As measured, unstrained Se (trigonal, P3121) has a highest zone-centre phonon of 233 cm⁻¹ (vibrational spectroscopy).
Task: estimate the DFT (LDA) result for trigonal selenium (ε$_{biax}$ = -2.4% in the (0001) plane) (remark: without LO-TO splitting).
Answer: maximum zone-center phonon frequency (no LO-TO splitting) 193 1/cm

Task: estimate the optB88-vdW result for WSSe [R3m, #160] (remark: doubtful: it includes the strain energy of another functional's geometry).
Answer: ΔE$_f$ -0.8 eV/atom

Task: estimate the PET-OMat-S (machine-learned potential) result for Ga6As3PSb2 [P1] (+3% biaxial strain in the (001) plane).
Answer: energy difference ΔE with respect to the unstrained lattice 17.02 meV per atom and average in-plane stress (σ$_{xx}$ + σ$_{yy}$)/2 (tensile > 0) 3.423 GPa

Q: What does DFT-PBE give for InGa2N3 [Cm] (+2% biaxial strain in the (100) plane, other dimensions held)?
A: The direction-averaged hole mass m$_h$ (harmonic mean) is 0.162 mₑ, the energy difference ΔE with respect to the unstrained lattice is 10.74 meV per atom and the average in-plane stress (σ$_{xx}$ + σ$_{yy}$)/2 (tensile > 0) is 6.454 GPa.

Task: estimate the DFT (r2SCAN) result for Ge$_2$SiN$_4$ [Cc, #9] (-1% strain applied along the [010] axis) (remark: doubtful).
Answer: direction-averaged hole mass m$_h$ (harmonic mean) 1.390 mₑ

Task: estimate the PET-OMat-S+D3(BJ) (machine-learned potential) result for GaSrGeH [P3m1, #156] (ε$_{biax}$ = +2% in the (10$\bar{1}$0) plane) (remark: without LO-TO splitting).
Answer: maximum zone-center phonon frequency (no LO-TO splitting) 1129 1/cm

Task: estimate the DFT-PBEsol result for Zn$_2$Co$_3$ [R$\bar{3}$m, #166] (ferromagnetic (11$\bar{2}$0) planes stacked antiferromagnetically).
Answer: net spin moment 0.0 μB/atom

Q: What does hybrid DFT (HSE06) give for CoMgF$_4$ [Cmmm, #65]?
A: The net spin moment is 0.5 μB/atom.

Task: estimate the SevenNet-0 (machine-learned potential) result for RuTiBa$_2$O$_6$ [Pmm2, #25].
Answer: lowest zone-center optical phonon frequency (negative if imaginary) -95.72 1/cm

Task: estimate the GFN1-xTB (tight binding) result for Ga3Al3P5Sb [P3m1].
Answer: K$_0$ 69 GPa

Q: What does DFT-PBE give for Cu$_3$InO$_2$ [P2, #3] (ε$_{biax}$ = +1.2% in the (001) plane)?
A: The volume is 16 Å³ per atom.

Q: What does MACE-MPA-0 (machine-learned potential) give for anatase-type SnO2 [I41/amd]?
A: The ΔE (vs. Pa$\bar{3}$ phase) is -26.52 meV per atom.